| formula | space group | case | functional | remark | result | experiment |
|---|---|---|---|---|---|---|
| V-Mo-W compound V4MoW3 | #69 | - | GGA-PBEsol | - | bulk modulus 254 GPa | - |
| Ta-Ru-Ir-Al compound TaRuIrAl | #47 | - | DFT-LDA | - | DOS near EF (about ±0.2 eV) 0.497 states/eV per atom; ⟨vF⟩ 4.802 10⁵ m/s | - |
| Ir2RhTe3S6 | #12 | - | PET-OMAD-S (machine-learned potential) | - | polycrystalline shear modulus in the Voigt-Reuss-Hill approximation 23.51 GPa; VRH Young's modulus 65.21 GPa; maximum phonon frequency at Γ (simulation cell) 390.4 cm⁻¹; polycrystalline Poisson's ratio ν (Hill average) 0.387; longitudinal wave velocity of the polycrystalline aggregate 4.257 km/s; transverse acoustic velocity vT in polycrystalline form 1.830 km/s | - |
| CaPbCdO2Cl2 | #8 | - | MS-B86bl | - | enthalpy of formation -1.57 eV per atom | - |
| Ca-Rh-Co compound Ca2Rh3Co | #166 | - | GGA-PBEsol | - | DOS near EF (about ±0.2 eV) 1.048 states/eV per atom; spin polarization near EF -35.77 %; polycrystalline shear modulus in the Voigt-Reuss-Hill approximation 50.48 GPa; VRH Young's modulus 134.1 GPa; C11 212.6 GPa; C12 91.97 GPa | - |
| Al3PAs2 | #156 | +1% axial strain in the [1-100] direction | GGA-PBEsol | without LO-TO splitting | maximum zone-center phonon frequency (no LO-TO splitting) 425 cm⁻¹ | - |
| RbKTl2Br2Cl2 | #10 | - | DFT-LDA | - | transverse acoustic velocity vT in polycrystalline form 1.373 km/s; Debye temperature ΘD from the average sound velocity 143.2 K | - |
| MgSe2 | R-3m | - | DFT-LDA | without LO-TO splitting | maximum zone-center phonon frequency (no LO-TO splitting) 275 cm⁻¹ | - |
| Mo-Rh-Ir compound Mo2RhIr | #47 | - | PET-MAD-S 1.6 (machine-learned potential) | - | bulk modulus 238 GPa | - |
| SnGe5N8 | #216 | -1.6% biaxial strain parallel to (001) | BEEF-vdW | - | ΔE vs. the undeformed cell 5.561 meV/atom; mean in-plane stress σ∥ (positive = tensile) -5.066 GPa | - |
| Cd2GeSiBi4 | #82 | - | SOGGA | - | enthalpy of formation 0.25 eV per atom | - |
| Li2MgI4 (lithium magnesium iodide) | #65 | keeping the Li2CdI4 lattice | HSE | - | computed band-gap energy 4.41 eV | - |
| RbAgBr2 (rubidium silver bromide) | #166 | keeping the RbKBr2 lattice | r²SCAN | - | computed minimum direct band gap 2.651 eV | - |
| InGaAlAs3 | Cc | - | HSE | - | enthalpy of formation -0.48 eV per atom | - |
| Ag-Cu-Zn compound AgCuZn4 | #123 | - | HSE | doubtful: the k-mesh, or the interpolation on it, may be too coarse | DOS near EF (about ±0.2 eV) 0.372 states/eV per atom | - |
| LiO (lithium oxide) | #12 | -1.2% axial strain in the [010] direction | GGA-PBEsol | without LO-TO splitting | maximum zone-center phonon frequency (no LO-TO splitting) 882 cm⁻¹ | unstrained LiO (P63/mmc): highest zone-centre phonon 790 cm⁻¹ (powder, Raman) |
| Ag2CdSiS4 | Pmn21 | +2.4% biaxial strain in the (010) plane | GGA-PBEsol | - | ΔE vs. the undeformed cell 6.286 meV/atom; mean in-plane stress σ∥ (positive = tensile) 1.985 GPa | - |
| MnGaGe | P4/nmm | -1.2% biaxial strain in the (100) plane | GGA-PBEsol | - | magnetization M 0.55 μB/atom | unstrained MnGaGe (P4/nmm): saturation moment per atom 0.5533 μB (4.2 K, saturation magnetization) |
| MgAg2SiS4 | #82 | - | r²SCAN | without LO-TO splitting | maximum zone-center phonon frequency (no LO-TO splitting) 497 cm⁻¹ | - |
| Ir-Co-Ni compound Ir2CoNi | #12 | +0.75% axial strain in the [100] direction | HSE | - | average volume per atom 13.2 Å^3/atom | - |
| La-Y-Ga-Zn compound LaYGaZn | #216 | - | HSE | - | bulk modulus 58 GPa | - |
| Pb4Te4SeS | #10 | - | HISS | - | computed band-gap energy 0.00 eV | - |
| Zr-In compound ZrIn3 | #139 | +2.4% biaxial strain parallel to (001) | r²SCAN | - | DOS near EF (about ±0.2 eV) 0.393 states/eV per atom; ⟨vF⟩ 5.997 10⁵ m/s; ΔE vs. the undeformed cell 14.59 meV/atom; mean in-plane stress σ∥ (positive = tensile) 4.000 GPa | - |
| Ca-Hf-Cu compound CaHfCu2 | #123 | - | PET-OMat-S (machine-learned potential) | - | lowest optical-branch frequency at the BZ center (negative for an imaginary mode) 94.01 cm⁻¹ | - |